Compound, Symmetry, System, Functional, Result, lab value
Sr2BaCaMg2P2As2, Cm, -, r²SCAN+D3(BJ), "orientationally averaged electronic relative permittivity ε_r,∞ 7.450; zero-frequency electronic refractive index (directional average) 2.729", -
YZr₂Al, "P4/mmm, #123", -, optPBE-vdW, DOS within ~0.2 eV of E_F 0.882 states/eV per atom, -
Hf₃ZrCN₃, "Pm3̄m, #221", biaxially strained by +0.8% in the (110) plane, rMS-RPBEl, DOS within ~0.2 eV of E_F 0.275 states/eV per atom, -
Cu₃Sn, "Pm3̄m, #221", -, DFT (PBEsol), average volume per atom 13.8 Å^3/atom, "Cu3Sn (Cmcm): volume = 14.29 Å³/atom (293 K, diffraction)"
Sr₆Te₅Se, "C2/m, #12", -, DFT (r2SCAN), "orientationally averaged electronic relative permittivity ε_r,∞ 5.232; zero-frequency electronic refractive index (directional average) 2.287", -
rock salt TiN, "Fm3̄m, #225", -, WC, DOS within ~0.4 eV of E_F 0.406 states/eV per atom, -
HfNbRuN₃, "P312, #149", -, hybrid DFT (HSE06), DOS within ~0.4 eV of E_F 0.379 states/eV per atom, -
LaSc₃N₄, "P4̄3m, #215", in the YSc₃N₄ lattice, hybrid DFT (HSE06), computed minimum direct band gap 3.235 eV, -
ordered In₀.₆Al₀.₄As₀.₆Sb₀.₄, "R3m, #160", biaxially strained by +1.5% in the (101̄0) plane, DFT (r2SCAN), average volume per atom 29.4 Å^3/atom, -
Cs₂PuBr₆, "P3̄m1, #164", -, PET-OMat-S (machine-learned potential), C44 1.00 GPa; maximum phonon frequency at Γ (simulation cell) 176.0 1/cm; polycrystalline Poisson's ratio ν (Hill average) 0.339; longitudinal acoustic velocity (polycrystalline average) 1.576 km s⁻¹; polycrystalline shear wave velocity 0.777 km s⁻¹; θ_D from elastic constants 75.36 K, -
MgPt₃S₈, "R3̄m, #166", -, rVV10, DOS within ~0.4 eV of E_F 0.465 states/eV per atom; C11 125.8 GPa; C12 50.42 GPa; C13 23.83 GPa; C33 76.87 GPa; C44 -3.04 GPa, -
Ti5In, P-62m, -0.5% biaxial strain in the (0001) plane, DFT (PBEsol), DOS within ~0.2 eV of E_F 0.926 states/eV per atom; energy relative to the unstrained structure 0.611 meV atom⁻¹; direction-averaged in-plane stress σ_ip (positive for tension) -1.148 GPa, -